Calculated properties

compound, symmetry, system, expt., functional, result
ordered NiGe0.5Si0.5, #26, +3% biaxial strain parallel to (001), -, DFT (PBE), density of states at the Fermi energy 0.326 states/eV per atom
Ca1 O6 Pb1 Ti2, #25, -, -, DFT (PBEsol), density ρ 5.804 g/cm3; mean nearest-neighbour distance 1.965 Å; lattice parameter a 3.763 Å; cell length b 7.597 Å; c 4.393 Å; average Ti-site bond length (6 nearest neighbors) 2.031 Å
Ba2AlTaO6, P4/mmm, -, -, rSCAN, cell volume per atom 12.9 Å3/atom
ordered Hf0.5Zr0.25Ti0.25N, #65, -, -, WC, calculated band gap 0.00 eV
ordered PbZr0.5Hf0.5O3, #123, -, -, DFT (PBE), bulk modulus B0 160 GPa
β′-AgCd, -, -, volume = 18.46 Å³/atom (diffraction), DFT-LDA, cell volume per atom 17.3 Å3/atom
Ag3 Co2 Ru1, #10, -, -, DFT (PBEsol), net spin moment 0.65 μB/atom
Si11 Sn1, #21, -, -, GFN1-xTB (tight binding), cell volume per atom 17.2 Å3/atom
rock-salt AgCl, #225, uniaxial strain ε = -0.75% along [110], "unstrained AgCl (cerargyrite, Fm-3m): density = 5.55 g/cm³ (298 K)", DFT (PBEsol), density ρ 5.902 g/cm3; mean nearest-neighbour distance 2.720 Å; shortest Cl–neighbor distance in the first coordination shell 2.720 Å; distance from Cl to its farthest first-shell neighbor 2.726 Å; mean transverse strain ε_trans 0.336 %
mu-Nb6Fe7, -, +2% biaxial strain parallel to (0001), -, DFT (PBE), strain perpendicular to the (0001) plane -1.608 %
hexagonal diamond (C), -, -, -, DFT-LDA, lowest zone-center optical phonon frequency (negative if imaginary) 537.6 cm⁻¹
ordered Ta0.5Nb0.5O2, #14, uniaxial strain ε = +1.5% along [100], -, r2SCAN meta-GGA, distance from O to its farthest first-shell neighbor 2.106 Å; mean transverse strain ε_trans -0.586 %
O4 Si1 Ti1, #216, -, -, DFT (PBE), Hill-averaged shear modulus GH 26.07 GPa; isotropic Young's modulus in the Voigt–Reuss–Hill (VRH) scheme 72.57 GPa; maximum phonon frequency at Γ (simulation cell) 1116 cm⁻¹
ordered In0.5Al0.5Sb, #160, under 1 GPa, -, MACE-MPA-0 (machine-learned potential), cell volume per atom 32.2 Å3/atom
Bi1 S1 Sb1 Te2, #160, -, -, PET-MAD-S 1.6+D3(BJ) (machine-learned potential), lowest zone-center optical phonon frequency (negative if imaginary) 46.59 cm⁻¹
SnSi7, P21/m, +0.8% uniaxial strain along [001], -, DFT-LDA, distance from Sn to its farthest first-shell neighbor 2.683 Å; mean transverse strain ε_trans -0.215 %